Simulation summary

hybrid DFT (HSE06) predicts that a sheet of Sn2Ge2P2IBr (-0.75% biaxial strain in its plane) has a theoretical band gap E_g of 1.3 eV.
DFT (PBEsol) predicts that NiSe [P42/mmc] (+3% uniaxial strain along [001]) has a theoretical band gap E_g of 0.0 eV.
HSE06@PBE gives Sr2ZrHfO6 [Fm-3m] a theoretical band gap E_g of 5.4 eV.
HSE06@PBE gives InGaAl2N4 [P3m1] (-0.5% uniaxial strain along [1-100]) a theoretical band gap E_g of 2.4 eV.
DFT (PBE) gives ordered Ge0.4Si0.6 [R-3m] (+1.5% biaxial strain in the (11-20) plane) a theoretical band gap E_g of 0.2 eV.
hybrid DFT (HSE06) predicts that VNbS4 [P-6m2] has a theoretical band gap E_g of 0.0 eV.
optB88-vdW gives WSi [Cmmm] a theoretical band gap E_g of 0.0 eV.
DFT (PBE) gives Ru2PtNiSi4 [Pm] a theoretical band gap E_g of 0.0 eV.
In the lab, Nb2O5 (phase not stated) shows a band gap of 3.4 eV (approximate). HSE06@PBE predicts that Nb2O5 [Pmm2] has a theoretical band gap E_g of 3.3 eV.
DFT (r2SCAN) gives Nb4ZrN5 [R-3m] a theoretical band gap E_g of 0.0 eV.
In the lab, unstrained MoN (P63mc) shows a band gap of 0 eV (a metal, no gap). DFT (PBEsol) predicts that NiAs-type MoN [P63/mmc] (+1.5% uniaxial strain along [1-100], other dimensions held) has a theoretical band gap E_g of 0.0 eV.
DFT (r2SCAN) predicts that InScO3 [P63/mmc] (+1% biaxial strain in the (0001) plane, other dimensions held) has a theoretical band gap E_g of 2.8 eV.
DFT (PBEsol) predicts that BaSrZr2O6 [Amm2] has a theoretical band gap E_g of 3.3 eV.
PBE+D3(BJ) gives CuBiBr2I2 [P2/m] (at 4.5 GPa) a theoretical band gap E_g of 0.5 eV.
GW (G0W0 from PBE) predicts that ScGaN2 [R-3m] (+0.5% biaxial strain in the (10-10) plane) has a theoretical band gap E_g of 2.6 eV.
rev-vdW-DF2 gives NaCl-type HfC a theoretical band gap E_g of 0.0 eV.
As measured, CrSe2 (1H (trigonal prismatic) monolayer, P63/mmc) has a band gap of 0.75 eV (monolayer, film, nanostructure, scanning tunneling spectroscopy). PBE0 predicts that CrSe2 [P63/mmc] (-1% biaxial strain in the (0001) plane) has a theoretical band gap E_g of 2.0 eV.
PBE+D3(BJ) gives cubic SrF2 [Fm-3m] (+1.5% biaxial strain in the (001) plane, other dimensions held) a theoretical band gap E_g of 6.7 eV.
hybrid DFT (HSE06) gives InCu7O4 [C2/m] a theoretical band gap E_g of 1.4 eV.
hybrid DFT (HSE06) gives a sheet of WMoS4 (+3% uniaxial strain in its plane, at right angles to a shortest lattice vector) a theoretical band gap E_g of 2.2 eV.
When LiCl (Fm-3m) is measured, the band gap is 9.4 eV. DFT-LDA predicts that B1 LiCl has a theoretical band gap E_g of 6.2 eV.
HSE06@PBE gives GaAl2PAs2 [P3m1] (+0.75% biaxial strain in the (0001) plane) a theoretical band gap E_g of 1.7 eV.
DFT-LDA predicts that Zr4Si5P3 [Pm] (on the lattice of Zr4As5P3) has a theoretical band gap E_g of 0.0 eV.
HSE06@PBE gives a sheet of SnO (+0.8% biaxial strain in its plane) a theoretical band gap E_g of 3.3 eV.
When BaSiN2 (Cmce) is measured, the band gap is 4.1 eV (powder, diffuse reflectance). rev-vdW-DF2 gives BaSiN2 [P-6m2] a theoretical band gap E_g of 0.0 eV.
PBEsol0 gives AgAuHgSiS4 [I-4] a theoretical band gap E_g of 1.6 eV.
DFT (PBE) gives CTi3O8 [R3m] a theoretical band gap E_g of 2.7 eV.
DFT-LDA gives Pb2ZrHfO6 [Pmm2] a theoretical band gap E_g of 2.1 eV.
DFT (PBEsol) gives CuCo2AlO4 [C2/m] (at 3 GPa) a theoretical band gap E_g of 0.0 eV.
DFT (PBE) predicts that FeZnAsCl [Cm] has a theoretical band gap E_g of 0.0 eV.
In the lab, Al0.5In0.5N (alloy, wurtzite, P63mc) shows an optical gap of 2.56 eV (film, sputtered on sapphire, degenerate n-type 10^20-10^21 cm-3, Burstein-Moss shifted). DFT-LDA gives ordered Al0.5In0.5N [P3m1] a theoretical band gap E_g of 1.1 eV.
DFT (PBEsol) predicts that HfZr2TiO8 [Cm] (-2.4% uniaxial strain along [100]) has a theoretical band gap E_g of 2.8 eV.